Within PBE0@PBE, GaAl3O6 in Pm is found to have a calculated bandgap energy of 5.48 eV. In the lab, GaAl3O6 (alloy, R-3c) shows a band gap of 7.88 eV (film, XPS energy-loss onset).
Within r²SCAN, WMoO6 in P4/mmm (under 7.5 GPa) is found to have a calculated bandgap energy of 0.21 eV.
Within PBEsol, wurtzite CdTe in P63mc (-0.5% uniaxial strain along [1-100]) is found to have a calculated bandgap energy of 0.70 eV. When CdTe (P63mc) is measured, the band gap is 1.47 eV (film, UV-Vis absorption).
Within PW91, zinc-blende ZnSe in F-43m (-1.5% biaxial strain in the (001) plane) is found to have a calculated bandgap energy of 1.34 eV. As measured, unstrained ZnSe (zincblende, F-43m) has a band gap of 2.67 eV.